Computed values

1. orthorhombic arsenic pentasulfide (Fdd2, No. 43): DD-RSH-CAM+SOC calculated max. energy gap near E_F 3.925 eV, calculated energy separation between the highest filled and lowest empty states 3.925 eV; vs experimental value: As2S5 (amorphous): optical gap 2.2 eV (optical absorption edge)
2. monoclinic LaScGeO5 (C2/c, No. 15), S_O (site 1 of 3), 10% S: evGW0@PBEsol calculated max. energy gap near E_F 4.431 eV, calculated energy separation between the highest filled and lowest empty states 4.431 eV
3. tetragonal Ga4NPAs2 (P-4m2, No. 115), neutral N_i, 32-atom cell: r2SCAN calculated max. energy gap near E_F 0.437 eV, calculated energy separation between the highest filled and lowest empty states 0.437 eV
4. rhombohedral perovskite BiAlO3: DD-RSH-CAM calculated max. energy gap near E_F 4.887 eV, calculated energy separation between the highest filled and lowest empty states 4.887 eV
5. monoclinic barium tungstate (C2/c, No. 15): HSE06 calculated max. energy gap near E_F 6.232 eV, calculated energy separation between the highest filled and lowest empty states 6.232 eV
6. tetragonal CdHgSe2 (I-42d, No. 122), As_Se, 1 in 16: HSE06 calculated max. energy gap near E_F 0.426 eV, calculated energy separation between the highest filled and lowest empty states 0.000 eV
7. InGeS3, neutral V_In in a sheet, 30-atom cell: HSE06 calculated max. energy gap near E_F 1.182 eV, calculated energy separation between the highest filled and lowest empty states 0.000 eV
8. trigonal Ga10Al6PSe13S2 (P3m1, No. 156), middle pair: HSE06+D3(BJ) calculated max. energy gap near E_F 0.758 eV, calculated energy separation between the highest filled and lowest empty states 0.758 eV
9. rhombohedral Na3InCl6 (R3, No. 146), Pb_Na (site 3 of 3), 1 in 9: DD-RSH-CAM (remark: doubtful) calculated max. energy gap near E_F 2.799 eV
10. GaNbO4 (I-4), Mg substituting for Ga, 1 in 4: DD-RSH-CAM calculated max. energy gap near E_F 6.502 eV, calculated energy separation between the highest filled and lowest empty states 1.714 eV, net spin magnetisation per cell 1 μ_B, largest local magnetic moment (spin contribution) 0.250 μ_B
11. rhombohedral CdAl2SnO6 (R3, No. 146): LDA calculated max. energy gap near E_F 2.219 eV, calculated energy separation between the highest filled and lowest empty states 2.219 eV
12. zircon-type scandium vanadate (I41/amd, No. 141), Y_V, 1 in 6: HSE06 calculated max. energy gap near E_F 3.950 eV, calculated energy separation between the highest filled and lowest empty states 3.950 eV; vs experimental value: undoped ScVO4 (I41/amd): optical gap 3.49 eV (77 K, lowest band of the luminescence excitation spectrum)